Computed values

berndtite (S2Sn) [P-3m1], (0001)-plane biaxial strain: +0.5% / MACE-MPA-0+D3(BJ) (machine-learned potential) (remark: without LO-TO splitting) / top optical phonon 316 cm⁻¹ [experiment: unstrained S2Sn (P-3m1): highest zone-centre phonon 339 cm⁻¹ (single crystal, room-temperature far-infrared reflectivity)]
cristobalite-like BO4P, (001)-plane biaxial strain: +2.25% / r²SCAN (remark: without LO-TO splitting) / top optical phonon 1136 cm⁻¹
MoS2Te2W [P-6m2], under 6 GPa / DFT-LDA (remark: without LO-TO splitting) / top optical phonon 419 cm⁻¹
CrSBr [Pmmn], at 6 GPa / rev-vdW-DF2 (remark: without LO-TO splitting) / top optical phonon 379 cm⁻¹ [experiment: CrSBr (orthorhombic layered, Pmmn) at ambient pressure: highest zone-centre phonon 367.5 cm⁻¹ (single crystal, Raman scattering)]